DFT results

| Compound | Symmetry | System | Theory | Mean atomic volume [Å^3/atom] | observed |
|---|---|---|---|---|---|
| TiMoC | No. 156 | uniaxially strained by +0.5% along [0001] | GGA-PBEsol | 12.3 | - |
| LiPt4PBi2 | P4/mmm | - | MACE-MPA-0 (machine-learned potential) | 24.9 | - |
| CoFe | No. 187 | - | BLYP | 10.7 | CoFe (Pm-3m): volume = 11.66 Å³/atom (diffraction) |
| Cd6SSe3Te2 | P3m1 | - | PET-OMat-S+D3(BJ) (machine-learned potential) | 30.0 | - |
| CoPt7Ni6 | No. 12 | uniaxially strained by +1% along [001] | DFT-LDA | 12.6 | - |
| Y2TaNbO8 | Immm | - | MACE-MPA-0 (machine-learned potential) | 13.7 | - |
| MgCuO2 | No. 156 | - | GGA-PBEsol | 10.9 | - |
| LiVF4 | No. 109 | - | GGA-PBEsol | 10.7 | - |
| Sn | Pm-3m | - | GGA-PBEsol | 27.7 | Sn (I41/amd): volume = 27.06 Å³/atom (298 K, diffraction) |
| CoPtSi2 | No. 4 | - | PET-OMAD-S (machine-learned potential) | 12.4 | - |
| YMg2 | No. 194 | - | GGA-PBE | 26.0 | volume = 25.47 Å³/atom (diffraction) |
| PbSbAsO6 | No. 149 | (0001) biaxial strain, ε = -1.2% | DFT-LDA | 13.2 | - |
| Al (aluminum) | - | - | RPBE | 16.4 | volume = 16.60 Å³/atom (diffraction) |
| β-magnesium arsenide | - | - | GGA-PBEsol | 21.4 | Mg3As2 (Pn-3m): volume = 22.70 Å³/atom (diffraction) |
| MnFe2Co3 | No. 65 | - | PET-OMat-S (machine-learned potential) | 11.7 | - |
| Sc3InN4 | No. 123 | - | PET-OMat-S (machine-learned potential) | 11.9 | - |